Simulation summary

KSc2Cl6 (P-31m); DFT (r2SCAN); volume per atom 28.6 Å3/atom
A15 Nb3Al; hybrid DFT (HSE06); volume per atom 17.2 Å3/atom
SnGe3 (R3m); DFT (r2SCAN); volume per atom 25.8 Å3/atom
BaRa2Sc3Si3H3 (R3); hybrid DFT (HSE06); theoretical Eg^dir 1.658 eV
Ag2LaSbTe3S (Pm), on the lattice of Na2LaSbTe3S; DFT-PBEsol; directionally averaged hole effective mass (harmonic mean) 0.316 mₑ
MnCoPd2Ge8 (I4mm); DFT (r2SCAN) (remark: not the ground state); density 7.674 g/cm3; mean nearest-neighbour distance 2.518 Å; lattice parameter along the a axis 5.005 Å; length of lattice vector c 15.68 Å; mean Ge-site bond distance (CN = 12) 2.960 Å
Hf3Ge2 (P4/mbm), +6.75% shear strain between [001] and [110]; HSE03+SOC; theoretical electronic band gap 0.00 eV; vs expt.: unstrained Hf3Ge2 (P4/mbm): band gap = 0 eV (metallic, no gap)
Zr2NbVO8F2 (Cm); AM05 (remark: doubtful: it includes the strain energy of another functional's geometry); heat of formation -3.03 eV/atom
Fe2OTeCl2 (Pmmn), at 1 GPa; DFT (r2SCAN); magnetic moment per atom 1.28 Bohr magnetons per atom
TaSe5 (Cmcm), at 1.5 GPa; r2SCAN+D3(BJ); DOS within ~0.4 eV of EF 0.338 states/eV per atom
ErZn5 (P6/mmm); DFT-PBEsol; magnetic moment per atom 0.42 Bohr magnetons per atom
C16H4F10N4 (P-1), at 2 GPa; mBEEF; theoretical Eg^dir 2.341 eV